According to HSE06, LaTaN2O (space group #69) (initial symmetry C2/m) has a theoretical minimum vertical band gap of 1.646 eV, a median of the energy distribution of optical transitions of 6.016 eV and a ΔE relative to Fmmm of 0.000 meV per atom. Experimentally, LaTaN2O (alloy, Imma) has a band gap of 2.0 eV (optical measurement). According to HSE06+D3(BJ), C14N2H6SeS (space group P1) (at 1.5 GPa) has a theoretical minimum vertical band gap of 2.237 eV. According to r²SCAN, cobalt oxyfluoride (space group #92) (90° spiral spin structure) (remark: doubtful: the gap is so narrow that the bands may be crossed or inverted) has a theoretical minimum vertical band gap of 0.089 eV. According to SCAN0, Al4NP2As (space group #156) has a theoretical minimum vertical band gap of 1.413 eV. According to r2SCAN0, B6NP4As (space group #156) (under an applied pressure of 10 GPa) has a theoretical minimum vertical band gap of 2.006 eV. At the HSE06 level, SbInF6 (space group #148) (remark: doubtful: it relaxed to a cell whose proportions differ from the given one's by over 8%) shows a theoretical minimum vertical band gap of 4.783 eV and a m_h* (harmonic average over directions) of 1.061 mₑ. At the HSE06+D3 level, C5N4 (space group #161) shows a theoretical minimum vertical band gap of 7.679 eV and a median of the energy distribution of optical transitions of 10.39 eV. At the GW (G₀W₀@HSE06) level, GeSnO3 (space group R3m) shows a theoretical minimum vertical band gap of 4.630 eV. At the HSE06+D3(BJ) level, C6N4 (space group P21/c) (-0.8% biaxial strain in the (010) plane) shows a theoretical minimum vertical band gap of 3.020 eV. According to LDA, Ga5Al3Te3Se5 (space group #156) (under an applied pressure of 2 GPa) has a theoretical minimum vertical band gap of 0.631 eV. According to PBEsol+D3(BJ), SnClF3 (space group #63) (under an applied pressure of 3 GPa) has a theoretical minimum vertical band gap of 2.256 eV. At the optB86b-vdW level, InGa2Al3As6 (space group #156) (under uniaxial strain of +1.6% in the [11-20] direction, other dimensions fixed) shows a theoretical minimum vertical band gap of 0.455 eV. According to r2SCAN+rVV10, MgSn3O4 (space group #99) has a theoretical minimum vertical band gap of 1.298 eV. At the HSE06 level, Ge2ZnO3 (space group #11) shows a theoretical minimum vertical band gap of 1.637 eV and a m_h* (harmonic average over directions) of 0.874 mₑ. At the HSE06+D3 level, Ge2H4O2SSe (space group #7) (under an applied pressure of 4 GPa) shows a theoretical minimum vertical band gap of 3.881 eV and a m_h* (harmonic average over directions) of 0.984 mₑ. According to HSE06, Ga3Al2P4As (space group #160) has a theoretical minimum vertical band gap of 2.377 eV.